GeMoO4 [P-1]
functional: r²SCAN
magnetic moment: 0.00 μB per atom

zirconium vanadium oxide ZrV2O5 [No. 63]
functional: r²SCAN+U
density: 4.58 g/cm³
energy above competing phases: 47 meV/atom

ZrOSe [No. 129], start: r²SCAN, carriers: electrons
functional: G0W0 from r²SCAN
electron mass by G0W0, in the lightest direction: 0.31 mₑ
electron mass by G0W0, in the heaviest direction: 19.62 mₑ
assured density-of-states mass of the electrons by G0W0: 0.97 mₑ
complexity factor of the electrons by G0W0: 3
assured complexity factor of the electrons by G0W0: 3

L12 ZrIr3 [No. 221]
functional: a learned potential, quasi-harmonic to first order, on a structure that the potential relaxed and DFT didn't
mean linear thermal expansion at 300 K by a learned potential: 6.6 10⁻⁶/K
mean linear thermal expansion from 300 to 1000 K by a learned potential: 6.8 10⁻⁶/K
mean Grüneisen parameter at 300 K by a learned potential: 2.18
thermal pressure coefficient at 300 K by a learned potential: 5.65 MPa/K
thermal expansion along a at 300 K by a learned potential: 6.6 10⁻⁶/K
thermal expansion along b at 300 K by a learned potential: 6.6 10⁻⁶/K

CuNOF4 [No. 9]
functional: r²SCAN+U
formation energy: -1.14 eV per atom

Sc2Mn3Ni [R-3m]
functional: r²SCAN
shear modulus: 51 GPa
Young's modulus: 126 GPa

strontium thorium hydride SrTh2H6 [No. 164]
functional: r²SCAN
formation energy: -0.60 eV per atom

chromium boride Cr6B [No. 63]
functional: r²SCAN
formation energy: -0.11 eV per atom

SrCrSnAs2 [R-3m]
functional: r²SCAN
remark: the magnetic order is undecided
largest atomic moment: 3.55 μB
magnetisation: 0.36 T
size of the spin polarisation at Fermi level: 96 %
lead of parallel spins over the best other order: 0.0 meV per magnetic atom

bismuth selenide Bi2Se3 [No. 14]
functional: r²SCAN+rVV10
volume: 29.6 Å³ per atom
expt.: Bi2Se3 (R-3m): volume 28.38 Å³/atom (diffraction)

TiPd3Si3 [Pm]
functional: r²SCAN
magnetic moment: 0.00 μB per atom

praseodymium zinc manganese nitride PrZn3MnN4 [No. 11]
functional: r²SCAN
formation energy: -0.47 eV per atom

RbPO3 [No. 63]
functional: r²SCAN
magnetic moment: 0.00 μB per atom

Sc3Se3S [C2/c]
functional: r²SCAN+rVV10
volume: 21.7 Å³ per atom

copper cobalt indium oxide CuCoInO4 [No. 38]
functional: r²SCAN+U
volume: 11.5 Å³ per atom

GeV4S8 [F-43m]
functional: r²SCAN
bulk modulus: 64 GPa
expt.: bulk modulus 105 GPa (give or take 4, at room temperature, by x-ray diffraction under pressure, on a powder)

TiTeF8 [I-4]
functional: r²SCAN+rVV10
magnetic moment: 0.00 μB per atom

iron tungsten oxide Fe2W2O9 [No. 167]
functional: r²SCAN
largest atomic moment: 3.86 μB
magnetisation: 0.00 T
lead of parallel spins over the best other order: -24 meV per magnetic atom

KCoSe2 [C2/c]
functional: r²SCAN+rVV10
formation energy: -0.67 eV per atom

indium titanium selenide InTi2Se4 [No. 227]
functional: r²SCAN
calculated band gap: 0.00 eV

Sr2GeO3 [No. 60]
functional: r²SCAN
density: 4.89 g/cm³
energy above competing phases: 31 meV/atom
cohesive energy: 5.23 eV/atom

silver copper fluoride Ag3Cu2F9 [No. 167]
functional: r²SCAN
density: 6.13 g/cm³
energy above competing phases: 100 meV/atom
cohesive energy: 3.17 eV/atom

C16 Zr2Ni [I4/mcm]
functional: r²SCAN
magnetic moment: 0.00 μB per atom

Ag4MnO3S [No. 1]
functional: r²SCAN+rVV10
volume: 14.7 Å³ per atom

potassium oxide K2O [No. 194]
functional: r²SCAN
density: 2.70 g/cm³
energy above competing phases: 113 meV/atom
cohesive energy: 2.57 eV/atom
expt.: K2O (Fm-3m): density 2.35 g/cm³; K2O (antifluorite, Fm-3m): cohesive energy 189.2 kcal/mol

lithium ruthenium niobium oxide Li2RuNbO6 [No. 148]
functional: HSE06
calculated least direct gap: 2.62 eV

V4MnNiIrSn [No. 164]
functional: r²SCAN
remark: the magnetic order is undecided
magnetic moment: 0.00 μB per atom

CuPI5 [No. 143]
functional: r²SCAN+rVV10
magnetic moment: 0.00 μB per atom

CsClO4 [No. 82]
functional: r²SCAN
volume: 19.1 Å³ per atom
expt.: CsClO4 (F-43m): volume 21.01 Å³/atom (diffraction)

Cu8Bi intermetallic [No. 143]
functional: r²SCAN
calculated band gap: 0.00 eV

YPt4In [Cmc21]
functional: r²SCAN
density: 14.98 g/cm³
energy above competing phases: 86 meV/atom
cohesive energy: 5.70 eV/atom
states at Fermi level: 0.36 per eV per atom

HBO2 [No. 33]
functional: r²SCAN+rVV10
density: 2.73 g/cm³
cohesive energy: 5.57 eV/atom
expt.: HBO2 (cubic, P-43n): density 2.487 g/cm³ (single crystal)